Within PBEsol, mohite (dicopper tin trisulfide) is found to have a volume of 19.5 Å3/atom. In the lab, it shows a volume of 20.06 Å³/atom (293 K, diffraction).

PbSnIn₂ (space group #119) (+2% uniaxial strain along [010]) was studied in PBEsol, where its volume equals 27.2 Å3/atom.

PdAg (space group Pmmn) was studied in EAM (force field), where its volume equals 15.8 Å3/atom.

Within PET-OMAD-S (machine-learned potential), vanadium digermanide (space group #139) is found to have a volume of 14.3 Å3/atom.

Nb₃Ti (space group #225) was studied in OFR2, where its volume equals 17.4 Å3/atom.

Within LDA, GaKSi (space group #194) is found to have a volume of 25.7 Å3/atom.

Mg₄BaGeSi₂ (space group #123) was studied in HISS+SOC, where its volume equals 22.8 Å3/atom.

Within SOGGA, ordered Si₀.₂₅Ge₀.₇₅ (space group #166) is found to have a volume of 21.8 Å3/atom.

Within OFR2, CsC₂O₂ (space group #12) is found to have a volume of 18.1 Å3/atom.

Within r2SCAN, Al₃CaGe (space group #8) is found to have a volume of 20.4 Å3/atom.

Sc₂Br₄ICl (space group #8) was studied in rVV10, where its volume equals 31.2 Å3/atom.

Within HSE06, B₃AlP₃As (space group #38) is found to have a volume of 14.3 Å3/atom.

AlGa₃P₂As₂ (space group #160) (+1% biaxial strain in the (11-20) plane) was studied in r2SCAN, where its volume equals 21.8 Å3/atom.

CaLiAs (space group #187) was studied in SCAN, where its volume equals 21.4 Å3/atom.

Ta2VC3 (space group P-3m1) was studied in revTPSS, where its volume equals 10.4 Å3/atom.

Within PET-MAD-S 1.6 (machine-learned potential), ZrTa₂Si₂C₅ (space group #156) is found to have a volume of 13.0 Å3/atom.

Within r2SCAN, CuY (space group #194) is found to have a volume of 22.5 Å3/atom.

Within PBEsol0+SOC, AlTlCu₂S₃Se (space group #1) is found to have a volume of 20.4 Å3/atom.

PtSiGe (space group #31) was studied in PET-OMat-S (machine-learned potential), where its volume equals 17.3 Å3/atom.

Within PET-OMat-S (machine-learned potential), Ga₆ZnAg (space group #123) is found to have a volume of 18.3 Å3/atom.

silver aluminum disulfide (space group #115) was studied in PET-OMat-S (machine-learned potential), where its volume equals 21.6 Å3/atom. In experiments on AgAlS2 (P3m1), the volume is 18.14 Å³/atom (diffraction).

Within r2SCAN+D3(BJ), wurtzite zinc(II) selenide is found to have a volume of 22.4 Å3/atom. In the lab, it shows a volume of 22.39 Å³/atom (diffraction).

Within r2SCAN, ordered LaIn₀.₅Ga₀.₅ (space group #123) is found to have a volume of 28.9 Å3/atom.

Within SevenNet-l3i5 (machine-learned potential), SrBi2S6 (space group P-31m) (-1% uniaxial strain along [1-100]) is found to have a volume of 28.4 Å3/atom.

Sc₂GeO (space group #194) was studied in HSE06, where its volume equals 14.9 Å3/atom.

Pt (space group Fm-3m) (-0.5% biaxial strain in the (110) plane) was studied in r2SCAN, where its volume equals 15.2 Å3/atom. When unstrained Pt (Fm-3m) is measured, the volume is 15.09 Å³/atom (diffraction).

SnAg₂Se₃ (space group #44) was studied in rev-vdW-DF2, where its volume equals 28.8 Å3/atom.

Sr₃Ba₃B₂P₂O₆ (space group #187) was studied in MACE-MPA-0 (machine-learned potential), where its volume equals 20.7 Å3/atom.

Ga₂NiZr₆ (space group #189) was studied in PBEsol, where its volume equals 19.3 Å3/atom.

Within HSE06, AuAgTa₁₀ (space group #12) is found to have a volume of 17.9 Å3/atom.

Within LDA, InGaAl3Sb5 (space group Imm2) is found to have a volume of 29.3 Å3/atom.

Within r2SCAN, AlBAs₂ (space group #160) (-3% uniaxial strain along [1-100]) is found to have a volume of 18.0 Å3/atom.